Computed values

At the DFT (r2SCAN) level, zinc succinate (space group C2/c) shows a volume of 10.3 Å³/atom. Experimentally, it has a volume of 10.05 Å³/atom (125 K, diffraction).

At the r2SCAN+U level, YFeGe2O7 (space group C2/m) shows a volume of 12.4 Å³/atom. In experiments on YFeGe2O7 (P21/m), the volume is 12.26 Å³/atom (diffraction).

According to DFT (r2SCAN), the La-Mg-Pt-Ga compound LaMg2PtGa (space group I4mm) has a volume of 22.1 Å³/atom.

According to DFT (r2SCAN), VPd9In2 (space group P4/mmm) has a volume of 15.5 Å³/atom.

At the DFT (r2SCAN) level, HfPdGa (space group P-62m) shows a volume of 17.1 Å³/atom. In the lab, HfPdGa (P-62c) shows a volume of 16.99 Å³/atom (293 K, diffraction).

According to DFT (r2SCAN), the Mn-Ag-Al compound Mn2AgAl3 (space group P4/mmm) has a volume of 14.6 Å³/atom.

At the r2SCAN+rVV10 level, FrCeS2 (space group R-3m) shows a volume of 32.3 Å³/atom.

According to DFT (r2SCAN), the Zr-Pd-Pt-In compound ZrPdPtIn (space group F-43m) has a volume of 17.9 Å³/atom.